Computed values

| Compound | Symmetry | Method | Highest phonon frequency ω$_{max}$ [1/cm] | ⟨ω$_{ph}$⟩ [1/cm] | Debye characteristic temperature from the first moment of the phonon spectrum [K] | Largest phonon band gap [1/cm] | Zero-point vibrational energy [meV per atom] | Constant-volume specific heat (Cv, 298 K) [J/g·K] | observed |
|---|---|---|---|---|---|---|---|---|---|
| InSb-IV | Cmcm | r2SCAN+rVV10 | 153 | 86 | 166 | 0 | 16.0 | 0.207 | InSb (F-43m): Debye temperature 205 K (from elastic constants, ultrasonic elastic constants at low temperature) |